Simulation summary

compound & symmetry & method & mean atomic volume [Å3/atom] & expt. \\
\hline
Rb2LiMoCl6 & R-3m, #166 & r²SCAN+U+rVV10 & 25.2 & - \\
BaIrSi3 & I4mm, #107 & DFT-r2SCAN & 19.4 & - \\
BaRuP & P4/nmm, #129 & DFT-r2SCAN & 27.4 & - \\
Mn3NiC & P-4m2 & DFT-PBE & 11.2 & - \\
Fe7RhN & P4/mmm, #123 & DFT-r2SCAN & 11.7 & - \\
ZnMnF5 & C2/c, #15 & r²SCAN+U & 12.6 & - \\
SrSeO3 & P21/c, #14 & DFT-PBE & 16.8 & SrSeO3 (P21/m): volume = 15.29 Å³/atom (295 K, diffraction) \\
LaNd3Ge2S2 & I4/mmm, #139 & r²SCAN+rVV10 & 26.3 & - \\
Sr2Au5Cd12 & R-3m, #166 & DFT-r2SCAN & 22.1 & - \\
Fe(OH)2Cl·H2O & P1, #1 & r²SCAN+rVV10 & 9.7 & - \\
Na3In2Bi2Sb & Cmcm, #63 & r²SCAN+rVV10 & 30.9 & - \\
RaBaFeMoO6 & F-43m, #216 & r²SCAN+U & 13.8 & - \\
Rh3TiTe6 & P-31c, #163 & DFT-PBEsol & 22.5 & - \\
YCo3H2 & R-3m, #166 & DFT-r2SCAN & 10.8 & - \\
Cs4Sn3I2Br10 & C2/m & DFT-r2SCAN & 40.5 & - \\
CaFeB & P4/nmm, #129 & r²SCAN+rVV10 & 17.6 & - \\
BiXeBr3 & Cmc21, #36 & DFT-r2SCAN & 42.1 & - \\
Ca5B3CN5 & I4mm, #107 & r²SCAN+rVV10 & 14.2 & - \\
Ti3NbAl2 & P-3m1, #164 & DFT-PBE & 16.7 & - \\
NbSnSb & Fmmm, #69 & DFT-r2SCAN & 22.1 & - \\
La2Ir3Si2 & Amm2 & DFT-PBE & 20.3 & - \\
ZrOS & R-3m, #166 & r²SCAN+rVV10 & 16.8 & ZrOS (P213): volume = 15.40 Å³/atom (diffraction) \\
Hf2VW3 & R-3m, #166 & DFT-PBE & 17.9 & - \\
Na2CuBe3P3 & P63/mmc, #194 & r²SCAN+rVV10 & 15.2 & - \\